- Ni$_{7}$Pt$_{2}$B$_{8}$ (C2/m): r²SCAN volume 8.8 Å³/atom
- K$_{8}$Sr$_{8}$BiV$_{7}$O$_{32}$ (P1): r²SCAN volume 15.8 Å³/atom
- Zr$_{5}$Si$_{3}$C (P6$_{3}$/mcm): r²SCAN volume 17.3 Å³/atom
- NiHf$_{15}$O$_{32}$ (P1): r²SCAN volume 11.4 Å³/atom
- LiSr$_{2}$AlAs$_{2}$Se (P2/m): r²SCAN volume 25.1 Å³/atom
- Cs2NaGdH6 (Fm-3m): r²SCAN volume 20.1 Å³/atom
- ordered Mg$_{0.8}$Cd$_{0.2}$Te (Cm): HSE06+D3 volume 32.3 Å³/atom
- Mg2InSb2 (P-3m1): r²SCAN volume 28.0 Å³/atom
- Sc$_{3}$Ni (Pnma): r²SCAN volume 20.5 Å³/atom
- w-BN (P6$_{3}$mc): r²SCAN volume 5.9 Å³/atom; vs experiment: BN (F-43m): volume = 5.91 Å³/atom (diffraction)
- RbW$_{5}$ReAsTe$_{7}$ (P1): r²SCAN volume 26.4 Å³/atom
- CrV$_{3}$O$_{9}$ (P6$_{3}$/mmc): r²SCAN volume 19.2 Å³/atom